Calculated properties

r²SCAN+D4 predicts that AgAl2Te3I (Cm) has a calculated minimum direct band gap of 1.655 eV.
r2SCAN predicts that Ru2Ni3Ag (P4/mmm) has a density of electronic states g(E) within roughly 0.2 eV on either side of the Fermi level of 1.211 states/eV per atom, an isotropic shear modulus μ (Hill approximation) of 95.67 GPa, a polycrystalline Young's modulus (Hill) of 250.0 GPa, an elastic constant C11 of 368.9 GPa, an elastic constant C12 of 136.4 GPa and an elastic constant C13 of 167.5 GPa.
PET-OMAD-S (machine-learned potential) gives Al3BN4 (P-43m) (at 1.5 GPa) a volume of 9.2 Å³ per atom.
PET-OMat-S (machine-learned potential) gives ScAg2Si2 (I4/mmm) a volume of 17.7 Å³ per atom.
HSEsol predicts that VCu3 (Fm-3m) has a calculated VBM–CBM gap of 0.00 eV.
PET-OMat-S (machine-learned potential) predicts that V3Al (Pm-3n) has a heat of formation of -0.14 eV per atom.
r2SCAN predicts that B2NP (P-4m2) (-1% uniaxial deformation along [001]) has a mean strain normal to the load axis of 0.204 %.
Experimentally, LaCoO3 (R-3c) has a band gap of 0.3 eV (at an unstated temperature, by optical conductivity). HISS predicts that lanthanum cobaltate (Imma) (remark: doubtful) has a calculated VBM–CBM gap of 3.67 eV.
MACE-MPA-0 (machine-learned potential) predicts that NiCu2Sn2 (P-6m2) (+1.2% shear strain between [1-100] and [0001]) (remark: without LO-TO splitting) has an ω_max(Γ) of 221 cm⁻¹.
HSE06 gives Zr4O (Pm-3m) a density of electronic states g(E) within roughly 0.2 eV on either side of the Fermi level of 0.568 states/eV per atom.
HSE06 gives PtCuAl2 (P-6m2) (remark: without LO-TO splitting) an ω_max(Γ) of 345 cm⁻¹.
r²SCAN+D3(BJ) predicts that YHCl2 (P6_3/mmc) has a min. optical phonon freq. at Γ (imag. as negative) of 23.61 cm⁻¹.
r2SCAN gives Hf2Ge (I4/mcm) (+0.5% uniaxial strain along [110]) a min. optical phonon freq. at Γ (imag. as negative) of 92.01 cm⁻¹.
r2SCAN gives ordered In0.5Al0.5P0.5Sb0.5 (Pmm2) (under 6 GPa pressure) a volume of 25.1 Å³ per atom.
PBEsol gives YCuMnGe2 (I-4m2) a volume of 16.6 Å³ per atom.
PBEsol predicts that Mg6Cu2Pd (P-3m1) (remark: without LO-TO splitting) has an ω_max(Γ) of 313 cm⁻¹.